Computed values

| compound | symmetry | theory | shear modulus of elasticity [GPa] | tensile modulus [GPa] | lab value |
|---|---|---|---|---|---|
| orthorhombic Y₃AgN | Imma, #74 | r²SCAN | 46 | 117 | - |
| tetragonal RhIn₃ | P4₂/mnm, #136 | r2SCAN+rVV10 | 52 | 131 | - |
| orthorhombic HoTe₃ | Cmcm, #63 | r2SCAN+D4 | 24 | 61 | - |
| Y6SnS4 | Cmcm | r²SCAN | 42 | 108 | - |
| orthorhombic Y₂Co₃Ge₅ | Ibam, #72 | r²SCAN | 34 | 93 | - |
| tetragonal Ir₂VSn | I4/mmm, #139 | r²SCAN | 99 | 260 | - |
| cubic PbGe₇ | P4̄3m, #215 | r2SCAN+rVV10 | 43 | 105 | - |
| orthorhombic VNiGe | Pnma, #62 | r²SCAN | 86 | 218 | - |
| hexagonal SrGaSn | P6₃/mmc, #194 | PBEsol | 29 | 71 | - |
| In15Ge16ReTe48 | C2 | r2SCAN+rVV10 | 15 | 39 | - |
| TlPO4 | Cmcm | r2SCAN+rVV10 | 38 | 97 | - |
| BaPdIn2Ge | I4mm | r²SCAN | 29 | 75 | - |
| monoclinic GaRuO₄ | P2₁/c, #14 | r²SCAN | 97 | 256 | - |
| MoAlB MAB phase | Cmcm, #63 | r²SCAN | 155 | 378 | shear modulus 151.2 GPa (layered orthorhombic MoAlB, ceramic, 300 K, resonant ultrasound spectroscopy), Young's modulus 372.9 GPa (layered orthorhombic MoAlB, ceramic, 300 K, resonant ultrasound spectroscopy) |
| TiFeCoGe | F-43m | r²SCAN | 108 | 271 | - |
| rhombohedral Mg₄Ni₅Sb₄ | R3m, #160 | PBEsol | 49 | 127 | - |